Computed values

formula & space group & case & functional & computed smallest direct gap [eV] & measured \\
\hline
F4La2S2Sr(100) surface & I4/mmm & t_film = 8.0 Å & DFT (r2SCAN) & 2.966 & - \\
CdNa2O4Ti & I-4 & - & GW (G₀W₀@r2SCAN) & 5.030 & - \\
Ba2O7V2(110) surface & C2/m & t_film = 6.2 Å & hybrid DFT (HSE06) & 4.959 & bulk Ba2O7V2 (P-1): band gap 3.09 eV (powder, UV-visible absorption edge) \\
Fr2Se(110) surface & Fm-3m & t_film = 11.9 Å & DFT-PBEsol & 1.306 & - \\